InGa₂As₂Sb [#8] by hybrid DFT (HSE06) → computed band-gap energy 0.59 eV
Al3B2As5 [Imm2], +3% biaxial strain in the (100) plane by PBE0 → computed band-gap energy 1.86 eV
PN₂F₅ [#71] by DFT (r2SCAN) → computed band-gap energy 7.61 eV
TaNb3As2P2 [Cm] by WC → computed band-gap energy 0.00 eV
InB₄N₅ [#44], at p = 1.5 GPa by DSH → computed band-gap energy 3.77 eV
CaMg₆Y [#123] by SCAN+rVV10 → computed band-gap energy 0.00 eV
YCu₂Zn₃ [#191] by DFT (r2SCAN) → computed band-gap energy 0.00 eV
Al₄NP₂As [#25], uniaxial strain ε = -0.5% along [001] by HISS+SOC → computed band-gap energy 1.90 eV
TlSbF6 [R-3m], +3% shear strain between [1-100] and [11-20] by DFT (LDA) → computed band-gap energy 4.20 eV
CsZnI₃ [#36] by hybrid DFT (HSE06) → computed band-gap energy 4.23 eV
Sr₂Au₃Ge [#166] by HISS → computed band-gap energy 0.00 eV
barium triselenide [#63] by M06-2X → computed band-gap energy 3.08 eV; vs lab value: BaSe3 (P-421m): band gap 1.6 eV (powder, optical absorption edge)
RbCsIn₂Se₄ [#187], cell parameters taken from RbCsSc₂Se₄ by DFT-PBEsol → computed band-gap energy 1.32 eV
Pt₄Al₇Sn [#215] by DFT-PBEsol → computed band-gap energy 0.00 eV
Cu₂InGaS₄ [#82] by evGW0@r²SCAN → computed band-gap energy 2.59 eV
AlCu [#191], uniaxial strain ε = +2.4% along [1-100] by DFT (LDA) → computed band-gap energy 0.00 eV; vs lab value: unstrained AlCu (C2/m): band gap 0 eV (metallic, no gap)
Sc₂GaN₃ [#139], biaxial ε_∥ = -1%, (001) plane by DFT-PBEsol → computed band-gap energy 0.31 eV
lanthanum sulfide bromide [#129] by rVV10 → computed band-gap energy 2.75 eV
TiP [Fm-3m] by hybrid DFT (HSE06) → computed band-gap energy 0.00 eV
BeZnTe₂ [#115], uniaxial strain ε = -0.75% along [001] by DFT-PBEsol → computed band-gap energy 1.59 eV
CaSc2TiO6 [R-3], on the lattice of CaSc2HfO6 by BLYP → computed band-gap energy 3.17 eV
Mg₂Cd₃S₅ [#44], biaxial ε_∥ = +2%, (100) plane by HISS → computed band-gap energy 3.02 eV
Al₆P₅As [#115], uniaxial strain ε = -0.8% along [001] by RS-DDH → computed band-gap energy 2.11 eV
rutile germanium dioxide, uniaxial strain ε = +2% along [001] by Hartree-Fock → computed band-gap energy 13.28 eV; vs lab value: unstrained GeO2 (rutile, P42/mnm): band gap 4.68 eV (10 K, optical absorption)
In₃BN₂P₂ [#115], (001) in-plane biaxial strain of +1.5%, no out-of-plane cell relaxation by hybrid DFT (HSE06) → computed band-gap energy 0.00 eV
M'-gadolinium tantalate, biaxial ε_∥ = +2%, (001) plane by r²SCAN0 → computed band-gap energy 6.84 eV
chalcopyrite silver aluminum sulfide, uniaxial strain ε = -2% along [001] by DFT-PBEsol → computed band-gap energy 1.84 eV; vs lab value: unstrained AgAlS2 (chalcopyrite, I-42d): band gap 3.13 eV
TaMo5Rh2 [P-4m2] by HSE03+SOC → computed band-gap energy 0.00 eV
MgTi2O4 [Fd-3m], +2% uniaxial strain along [001], other dimensions held by GFN1-xTB (tight binding) → computed band-gap energy 0.00 eV
InGaPSb [#25] by hybrid DFT (HSE06) → computed band-gap energy 0.63 eV
PbCd₂Se₃ [#156] by hybrid DFT (HSE06) → computed band-gap energy 1.66 eV
ferroelectric LiTaO3 [R3c], +3% biaxial strain in the (0001) plane by mBJ → computed band-gap energy 4.97 eV; vs lab value: unstrained LiTaO3 (R3c): band gap 4.5 eV (UV absorption edge)